| crystal | symmetry | case | theory | result | measured |
|---|---|---|---|---|---|
| strontium ruthenium silicide (SrRu2Si2) | I4/mmm | no spin | PBE | enthalpy of formation -0.66 eV/atom | - |
| K2NiF5 | P4/mmm | element: Ni | PBEsol+U+V (U and V by linear response) | largest magnetic moment on any atom calculated with PBEsol+U+V 0.87 Bohr magnetons | - |
| sodium aluminum phosphide (NaAlP2) | I-4m2 | - | r2SCAN | volume per atom 19.3 Å³ per atom | - |
| BaGeF4 | C2/m | - | r2SCAN+rVV10 | volume per atom 16.1 Å³ per atom | - |
| calcite-type iron(III) borate | - | - | PBE | volume per atom 9.2 Å³ per atom | volume 8.95 Å³/atom (diffraction) |
| zirconium platinum silicide (Zr2Pt3Si) | R-3m | - | r2SCAN | crystal density 13.19 g/cm³; energy above the convex hull of competing phases 195 meV per atom; energy of cohesion 6.52 eV/atom; electronic DOS g(EF) 0.65 per eV per atom | - |
| B1 thorium monoselenide | - | no spin | r2SCAN | bulk elastic modulus 107 GPa | ThSe (Fm-3m): bulk modulus 125 GPa |
| Ta-Zn compound Ta4Zn3 | P6/mmm | - | r2SCAN | net spin moment 0.00 Bohr magnetons per atom | - |
| MgMn(OH)6 | R3 | - | r2SCAN+rVV10 | volume per atom 7.3 Å³ per atom | - |
| beryllium indium telluride (BeIn2Te4) | I-4 | - | HSE06 | calculated minimum direct band gap 1.76 eV | - |
| Lu-Zr-Pt-Pb compound LuZrPt2Pb | P42/mnm | no spin | r2SCAN | crystal density 13.97 g/cm³; energy of cohesion 5.87 eV/atom; electronic DOS g(EF) 0.447 per eV per atom | - |
| CuK2BN2 | I4/mmm | - | r2SCAN | volume per atom 17.7 Å³ per atom | - |